Calculated properties

1. ZnAl (R-3m, rhombohedral): PET-MAD-S 1.6 (machine-learned potential) volume 15 Å³ per atom
2. ordered AlAs0.5Sb0.5 (R3m, rhombohedral): PET-MAD-S 1.6 (machine-learned potential) volume 26 Å³ per atom
3. EuOs4Sb12 (Im-3), +1% uniaxial strain along [111]: PBE volume 25 Å³ per atom
4. TaVF (Cm, monoclinic), +3% biaxial strain parallel to (001): PET-OMAD-S (machine-learned potential) volume 14 Å³ per atom
5. FeCo3 (P4/mmm, tetragonal): MEAM (force field) volume 11 Å³ per atom
6. ordered Si0.5Ge0.5 (I212121, orthorhombic): r2SCAN volume 21 Å³ per atom
7. MgZn2O3 (Cmc21, orthorhombic): PBE volume 12 Å³ per atom
8. Bi2O2Se (I4/mmm): WC volume 18 Å³ per atom [measured: volume 18.49 Å³/atom (diffraction)]
9. PtCu3 (C2/m, monoclinic), -0.75% biaxial strain parallel to (100): MEAM (force field) volume 13 Å³ per atom
10. CdS (P63mc): Stillinger-Weber (force field) volume 25 Å³ per atom [measured: CdS (F-43m): volume 24.81 Å³/atom (diffraction)]
11. WCo3PtNi3 (P-4m2): EAM (force field) volume 12 Å³ per atom
12. Si2CGe (P-6m2): rev-vdW-DF2 volume 21 Å³ per atom
13. Al4P2AsSb (Pmm2), -2% uniaxial strain along [010]: PBE+D3 volume 23 Å³ per atom
14. In2GaP2As (Imm2): PBEsol+D3 volume 24 Å³ per atom
15. GeHfO4 (Cmmm, orthorhombic): LDA volume 11 Å³ per atom [measured: GeHfO4 (I41/a): volume 10.34 Å³/atom (diffraction)]
16. KHgCl3 (Pm-3m, cubic): PET-MAD-S 1.6 (machine-learned potential) volume 29 Å³ per atom
17. CsCrP2Se7 (C2), at 1.5 GPa: PBE volume 28 Å³ per atom
18. Ti3MoN2 (Imm2, orthorhombic), +0.75% uniaxial strain parallel to [010]: PET-OMAD-S (machine-learned potential) volume 12 Å³ per atom
19. MnB2VO6 (R-3): vdW-DF-C09 volume 9 Å³ per atom
20. TiPdSi2 (P21/m, monoclinic): optB88-vdW volume 15 Å³ per atom
21. ScPt3B (Pm-3m, cubic): PET-MAD-S 1.6 (machine-learned potential) volume 15 Å³ per atom
22. CaGa2 (P63/mmc): PBE volume 22 Å³ per atom
23. ordered Hf0.5Zr0.5Se2 (C2/m, monoclinic): PBE+D3(BJ) volume 24 Å³ per atom
24. SrZn2As2 (P-3m1, trigonal): MACE-MPA-0 (machine-learned potential) volume 23 Å³ per atom